Calculated properties

## ScIn2AlO6 (scandium indium aluminum oxide) (space group C2/m), nitrogen substitutional on oxygen (N_O) (3-fold site), 1 out of 24
DFT-LDA results
net spin moment of the cell: 1 μB
largest spin moment on one atom: 0.872 μB

## Co2Pt6Cu5Ni3 (space group C2)
DFT (PBEsol) results
remark: doubtful: it relaxed to a cell whose proportions differ from the given one's by over 8%
magnetic moment: 0.40 μB/atom

## intermetallic V4Mo (space group R-3m)
PET-MAD-S 1.6 (machine-learned potential) results
volume: 13.9 Å³/atom

## intermetallic NbW2Mo5 (space group I4/mmm)
hybrid DFT (HSE06) results
theoretical band gap: 0.00 eV

## beta-molybdenum diboride, indium substitutional on molybdenum (In_Mo), 12.5% In doping
DFT (PBEsol) results
density of states within about 0.4 eV of the Fermi level: 0.234 states/eV per atom

## intermetallic LaYIrGa (space group Amm2), (010) facet, 4.2 Å thin film
hybrid DFT (HSE06) results
remark: doubtful: it includes the strain energy of another functional's geometry
surface energy: 0.81 J/m2

## SrPtPdO6 (space group P312)
DFT (r2SCAN) results
formation energy: -1.04 eV/atom

## ScSe5 (scandium selenide) (space group Cmcm)
r²SCAN+D3(BJ) results
lattice constant a: 3.529 Å
lattice constant b: 14.29 Å
lattice constant c: 12.19 Å

## Ca3N (space group P63/mcm), O substituting for N, 1 in 6
SG4 results
density of states within about 0.4 eV of the Fermi level: 0.593 states/eV per atom

## Ge7Si (space group Pm), neutral Si vacancy, 32-atom cell, Si-rich
DFT (PBEsol) results
formation energy: 2.21 eV

## sodium tetrathiophosphate (space group Pmn2_1)
AM05 results
volume: 26.5 Å³/atom
lab value: Na3PS4 (P-421c): volume = 21.44 Å³/atom (300 K, diffraction)

## calcium scandium oxide (space group Cmcm)
hybrid DFT (HSE06) results
volume: 11.8 Å³/atom
lab value: CaSc2O4 (Pnma): volume = 11.80 Å³/atom (diffraction)

## Ta3Nb2VC6 (space group C2/m), (010) surface, 14.0 Å film
DFT (r2SCAN) results
work function: 3.78 eV

## V2CdCl6 (vanadium cadmium chloride) (space group C2/m)
rVV10 results
remark: not the ground state
shear modulus (Hill average): 12.73 GPa
Young's modulus (Hill average): 33.03 GPa
largest spin moment on one atom: 2.564 μB
Poisson's ratio (Hill average): 0.297

## HfScMn4Al8 (space group P4/mmm)
rVV10 results
bulk modulus: 116 GPa

## intermetallic Rh2AgZn3 (space group P4/mmm), neutral silver-on-rhodium antisite (Ag_Rh), supercell size: 24 atoms
HISS results
density of states within about 0.4 eV of the Fermi level: 0.182 states/eV per atom

## antimony(III) sulfide (space group P2_1/m), two-dimensional structure, 1L
r²SCAN+rVV10 results
ionization potential: 5.24 eV

## beta-gallium monoselenide (space group P6_3/mmc)
TM results
theoretical widest gap near the Fermi level: 1.290 eV
theoretical gap between filled and empty levels: 1.290 eV
lab value: band gap = 2.0 eV

## tetragonal perovskite potassium metaniobate, sulfur substitutional on oxygen (S_O) (next to 2 Nb), 1 out of 24
DFT (r2SCAN) results
substitution energy: 4.21 eV

## TiMnSb (titanium manganese antimonide) (space group Pnma)
PET-OMat-S (machine-learned potential) results
lowest optical phonon at the zone centre (negative if imaginary): 63.60 cm⁻¹

## Ba2SrCa (space group F-43m), neutral Ba-on-Sr antisite, 32-atom cell, from the pure elements
SG4 results
formation energy: 0.04 eV

## ordered ZrPtS3Te0.5Se0.5 (space group Cm)
PET-OMat-S (machine-learned potential) results
remark: doubtful: it includes the strain energy of another functional's geometry
energy of mixing from ZrPtS3Te and ZrPtS3Se in the P3m1 structure: -2.760 meV/atom

## BN (space group F-43m), Cd substituting for B, 1 in 27
optPBE-vdW results
net spin moment of the cell: 0.990 μB
largest spin moment on one atom: 0.118 μB

## Zr6Bi2As (zirconium bismuth arsenide) (space group P31m), antimony substitutional on bismuth (Sb_Bi), 1 out of 6
hybrid DFT (HSE06) results
density of states within about 0.4 eV of the Fermi level: 0.607 states/eV per atom

## beta-InSe (space group P63/mmc), W substituting for In, 1 in 16
MACE-MPA-0+D3(BJ) (machine-learned potential) results
substitution energy: 3.21 eV

## La2SnSe5, (100) film, about 12 Å thick (on the ordered crystal's own axes), with S for the outermost Se
DFT (PBEsol) results
work function: 5.23 eV

## GaAl2C (gallium aluminum carbide) (space group P6_3/mmc)
MACE-MPA-0 (machine-learned potential) results
shear modulus (Hill average): 36.98 GPa
Young's modulus (Hill average): 96.92 GPa
elastic constant C11: 175.6 GPa
elastic constant C12: 58.22 GPa
elastic constant C13: 26.27 GPa
elastic constant C33: 194.7 GPa

## RuWO5 (ruthenium tungsten oxide) (space group Amm2), sulfur substitutional on oxygen (S_O) (next to 2 Ru and 1 W), 1 out of 20
DFT (PBEsol) results
remark: doubtful: the cells may differ in a second way, such as a distortion that only some of them made, so their differences needn't come from the stated change
density of states within about 0.4 eV of the Fermi level: 0.249 states/eV per atom

## intermetallic Fe2CoNi4 (space group I4/mmm), (110) facet, 5.2 Å thin film
DFT (PBEsol) results
surface energy: 2.75 J/m2

## Hf2TiTe6, neutral Hf vacancy in a sheet, 27-atom cell
rev-vdW-DF2 results
remark: doubtful
density of states within about 0.4 eV of the Fermi level: 0.459 states/eV per atom

## Hf3N4 (space group R-3m), (10-11) surface, 14.6 Å film
mTASK results
electron affinity: 3.04 eV

## TaAt4 (space group C2/m), Te substituting for At (site 3 of 3), 1 in 24
r²SCAN+D3(BJ) results
lattice constant a: 13.80 Å
lattice constant b: 7.768 Å
lattice constant c: 9.683 Å
mean distance from the doped site to its nearest neighbour: 2.585 Å
change in volume per atom: -0.621 %